Simulation summary

Crystal & Symmetry & Case & Method & Result & measured \\
\hline
Sc4ZnCuGa2 & P4/mmm & - & r2SCAN meta-GGA & formation energy from the elements -0.54 eV per atom & - \\
KInP2S7 & C2 & - & HSE06 hybrid DFT & V/N 26.5 Å³ per atom & volume = 24.74 Å³/atom (diffraction) \\
titanium & R-3m & +1.6% uniaxial strain along [1-100] & PET-OMAD-S (machine-learned potential) & V/N 16.7 Å³ per atom & unstrained Ti (P63/mmc): volume = 17.66 Å³/atom (diffraction) \\
Ge7C & P-43m & +0.8% biaxial strain in the (111) plane & r2SCAN meta-GGA & V/N 20.0 Å³ per atom & - \\
Ba3ScAlO6 & I4mm & - & HSE06 hybrid DFT & V/N 15.8 Å³ per atom & - \\
HfZrNi2Si4 & P4mm & at 4 GPa & HSE06 hybrid DFT & V/N 14.5 Å³ per atom & - \\
Cs2CaZn2S4 & C2/m & -1% uniaxial strain along [010] & DSH+SOC & calculated E_gap 4.49 eV & - \\
Ag2CrS2F & P-3m1 & spins up-up-down-down & M06-SX & largest on-site spin moment 3.124 Bohr magnetons; E − E(FM start) 46.11 meV per Cr atom & - \\